Calculated properties

MACE-MPA-0 (machine-learned potential) gives In2Ga2PAs2Sb [Pm] an atomic volume of 27.4 Å^3/atom.

SevenNet-l3i5+D3(BJ) (machine-learned potential) gives ScTaO4 [I-4m2, no. 119] an atomic volume of 13.3 Å^3/atom.

PBE gives Ag3Cl2Br [Immm, no. 71] an atomic volume of 23.0 Å^3/atom.

Experimentally, ZnSe (F-43m) has a volume of 22.76 Å³/atom (diffraction). PET-MAD-S 1.6 (machine-learned potential) gives sphalerite ZnSe an atomic volume of 22.7 Å^3/atom.

r2SCAN predicts that Ru2Pt [Immm] has an atomic volume of 14.1 Å^3/atom.

When MgO (Fm-3m) is measured, the volume is 9.33 Å³/atom (diffraction). r2SCAN predicts that rock-salt MgO has an atomic volume of 9.2 Å^3/atom.

Measurements on Ti (P63/mmc) find a volume of 17.64 Å³/atom (diffraction). MEAM (force field) predicts that hexagonal close-packed Ti has an atomic volume of 17.6 Å^3/atom.

MACE-MPA-0 (machine-learned potential) gives Al5NbC6 [C2/m, no. 12] an atomic volume of 10.3 Å^3/atom.

Stillinger-Weber (force field) predicts that HgZnSe2 [R3m] has an atomic volume of 25.3 Å^3/atom.

MACE-MPA-0 (machine-learned potential) gives InGaAlP3 [P3m1] an atomic volume of 22.7 Å^3/atom.

In experiments on NiSi2 (Fm-3m), the volume is 13.17 Å³/atom (diffraction). MACE-MPA-0 (machine-learned potential) predicts that NiSi2 [P-3m1, no. 164] has an atomic volume of 12.8 Å^3/atom.

PBEsol predicts that Ru3Pt [Imm2, no. 44] has an atomic volume of 13.7 Å^3/atom.

As measured, AgInTe2 (I-42d) has a volume of 33.02 Å³/atom (diffraction). PBEsol predicts that AgInTe2 [R-3m, no. 166] has an atomic volume of 25.9 Å^3/atom.

r2SCAN predicts that Mg2SnPBr3 [P4/mmm, no. 123] has an atomic volume of 25.6 Å^3/atom.

PBEsol predicts that CdZnS2 [R3m] has an atomic volume of 21.9 Å^3/atom.

MACE-MPA-0 (machine-learned potential) gives Zn3CdS3Se [Amm2, no. 38] an atomic volume of 22.5 Å^3/atom.

PBEsol predicts that In2BiTe3 [P-3m1, no. 164] has an atomic volume of 30.7 Å^3/atom.

PET-OMat-S (machine-learned potential) gives CoCu [R-3m, no. 166] an atomic volume of 11.3 Å^3/atom.

rev-vdW-DF2 gives MnBi2Se2Te2 [R3m, no. 160] an atomic volume of 28.7 Å^3/atom.

SevenNet-l3i5 (machine-learned potential) gives KBiHf2O6 [Amm2, no. 38] an atomic volume of 14.4 Å^3/atom.

PET-OMAD-S (machine-learned potential) gives CaReH9 [P6_3/mmc, no. 194] an atomic volume of 7.9 Å^3/atom.

PBEsol gives LiAgTa2Te6 [C2/m, no. 12] an atomic volume of 24.7 Å^3/atom.

PET-OMat-S (machine-learned potential) gives TiTaSi4 [Amm2, no. 38] an atomic volume of 14.7 Å^3/atom.

PBEsol gives TiNbCo6 [P4/mmm] an atomic volume of 11.2 Å^3/atom.

MACE-MPA-0+D3(BJ) (machine-learned potential) gives LiBiCl2Br2 [Cmmm, no. 65] an atomic volume of 28.2 Å^3/atom.

Stillinger-Weber (force field) predicts that ordered CdSe0.2Te0.8 [Cm, no. 8] has an atomic volume of 32.7 Å^3/atom.

r2SCAN gives Cs2ZrI6 [Fm-3m, no. 225] an atomic volume of 45.9 Å^3/atom.

PBEsol predicts that BaPtSi3 [I4mm, no. 107] has an atomic volume of 19.2 Å^3/atom.

PBE predicts that Pb2SnS2Se [C2, no. 5] has an atomic volume of 27.7 Å^3/atom.

Experimentally, ScS (Fm-3m) has a volume of 17.23 Å³/atom (diffraction). PET-OMat-S (machine-learned potential) gives rock-salt ScS [Fm-3m] an atomic volume of 17.8 Å^3/atom.

revPBE gives AlIn2GaN4 [Pm] an atomic volume of 13.8 Å^3/atom.

PBEsol gives Pb4GeSeTe4 [R3m, no. 160] an atomic volume of 30.8 Å^3/atom.